KAs (P212121): theory against experiment

Formation energy: calculated: PBEsol -0.439 eV/atom; PBE -0.463 eV/atom; PET-OMAD-S (machine-learned potential) -0.439 eV/atom; r2SCAN+rVV10 -0.592 eV/atom; r2SCAN+D3(BJ) -0.606 eV/atom; r2SCAN -0.593 eV/atom; HSE06 -0.515 eV/atom | measured: -102.9 kJ/mol, or -0.5332 eV/atom (formation enthalpy, 298 K)
Volume: calculated: r2SCAN+rVV10 30.48 Å³/atom; PET-OMAD-S (machine-learned potential) 30.77 Å³/atom; r2SCAN 31.36 Å³/atom; PBE 32.69 Å³/atom; r2SCAN+D3(BJ) 30.23 Å³/atom; PBEsol 30.73 Å³/atom; HSE06 31.85 Å³/atom | measured: 31.13 Å³/atom (293 K, diffraction); 34.11 Å³/atom (diffraction)